## wurtzite ZnS (space group P6_3mc, No. 186), (10-10) surface, 9.8-Å-thick slab
GGA-PBEsol results
calculated band gap: 2.27 eV
experiment: bulk ZnS (2H, P63mc): band gap 3.91 eV (2 K, gap at Gamma)

## PbZnS2 (space group R3m), (11-20) surface, 3.9 Å film
GLLB-SC results
calculated band gap: 3.68 eV

## Ta2ScYO8 (space group P2, No. 3)
GGA-PBEsol results
calculated band gap: 4.13 eV

## hcp Sr (space group P6_3/mmc, No. 194), (10-10) surface, 3.6-Å-thick slab
r2SCAN+D4 results
calculated band gap: 0.00 eV
experiment: bulk Sr (Fm-3m): band gap 0 eV (a metal, no gap)

## Sc2O3 (space group P-3m1)
DFT-LDA results
calculated band gap: 3.37 eV
experiment: Sc2O3 (Ia-3): band gap 5.9 eV (single crystal)

## PtHfSi (space group Pnma, No. 62)
HSE06 hybrid DFT results
calculated band gap: 0.00 eV

## beta-GaS (space group P6_3/mmc, No. 194), sheet, 1-layer slab
HSE06@PBE results
calculated band gap: 3.33 eV
experiment: GaS (hexagonal layered, P63/mmc): optical gap 3.02 eV (few layers, film, 2 layers, UV-visible absorption spectroscopy)

## beta-Ga2O3 (space group C2/m)
GGA-PBE results
calculated band gap: 2.30 eV
experiment: band gap 4.9 eV (monoclinic)

## HgCdCl4 (space group C2/m, No. 12), sheet, 2 ML
HSEsol results
calculated band gap: 3.76 eV

## LiZrNbCu (space group Pmm2)
GGA-PBE results
calculated band gap: 0.00 eV

## SbOBr (space group P4/nmm)
PBE+D3(BJ) results
calculated band gap: 1.51 eV

## NbWSi4 (space group I4_1/amd, No. 141), (001) surface, 12.0-Å-thick slab
GGA-PBEsol results
calculated band gap: 0.00 eV

## Li2FeCoO4 (space group C2/m), (010) surface, 5.6 Å film
PBE+U results
remark: doubtful: the gap is so narrow that the bands may be crossed or inverted
calculated band gap: 0.04 eV

## Al2CaSi2, (11-20) film, t ≈ 8 Å, outermost Ca atoms replaced with Sr
HSE06 hybrid DFT results
calculated band gap: 0.70 eV

## GaSe (space group P-1, No. 2)
GW (G0W0 from PBE) results
calculated band gap: 1.34 eV
experiment: GaSe (phase not stated): band gap 2.05 eV (298 K)

## WSSe (space group R3m, No. 160)
HSE06 hybrid DFT results
calculated band gap: 1.35 eV
experiment: WSSe (R3m): optical gap 1.77 eV (film, 1 layer, 295 K, micro-photoluminescence peak)

## ZrSnS2Se2 (space group Pm), sheet, 3 layers
HSE06 hybrid DFT results
remark: doubtful: so small a gap may close between the k-points
calculated band gap: 0.06 eV

## Zr3GeO8 (space group I-42m, No. 121)
HSE06@PBE results
calculated band gap: 6.14 eV

## WSeTe (space group Pnma, No. 62)
HSE06@PBE results
calculated band gap: 1.17 eV

## ZrHfSe4 (space group R-3m, No. 166), (11-20) surface, 10.0-Å-thick slab
GGA-PBE results
calculated band gap: 0.00 eV

## SnRbCsI6 (space group F-43m, No. 216)
BLYP results
calculated band gap: 0.23 eV

## Si3As3N (space group P6_3/m, No. 176)
HSE06@PBE results
calculated band gap: 0.83 eV

## In2PAs (space group R3m), (11-20) surface, 8.6 Å film
PBE+D4 results
calculated band gap: 1.02 eV

## LaSeBr (space group Pnma, No. 62), (010) surface, 4.5-Å-thick slab
GGA-PBE results
calculated band gap: 2.77 eV

## AlMoB MAB phase, (001) surface, 7.7-Å-thick slab
r2SCAN+rVV10 results
calculated band gap: 0.00 eV
experiment: bulk AlMoB (Cmcm): band gap 0 eV (metallic, no gap)

## TaFePbSnO6 (space group F-43m, No. 216)
r2SCAN meta-GGA results
remark: not the ground state
calculated band gap: 1.14 eV

## 3C-SiC
HSE06@PBE results
calculated band gap: 2.28 eV
experiment: band gap 2.36 eV (3C, 298 K)

## Sc3Al2N5 (space group C2/m), (100) surface, 17.6 Å film
GGA-PBEsol results
calculated band gap: 0.84 eV

## MoWTe4 (space group C2/m, No. 12), sheet, 2 ML
HSE06@PBE results
calculated band gap: 1.41 eV

## Pt3Se4S2, sheet
HSE06 hybrid DFT results
calculated band gap: 2.14 eV

## c-BP, (110) surface, 16.0-Å-thick slab
HSE06 hybrid DFT results
calculated band gap: 1.16 eV
experiment: bulk BP (zincblende, F-43m): band gap 2.1 eV (300 K)

## Co2NiSi6 (space group I4/mmm), (100) surface, 5.7 Å film
r2SCAN meta-GGA results
calculated band gap: 0.00 eV